Simulation summary

crystal & space group & case & method & result & expt. \\
\hline
RbTlS & P63/mmc & - & r2SCAN+rVV10 & magnetic moment 0.00 μB per atom & - \\
AlP & P63 & no spin & r2SCAN & density 2.03 g/cm³; cohesive energy 4.12 eV/atom & AlP (F-43m): cohesive energy 4.31 eV per atom (with the zero-point energy taken out); AlP (zincblende, F-43m): density 2.42 g/cm³ (298 K) \\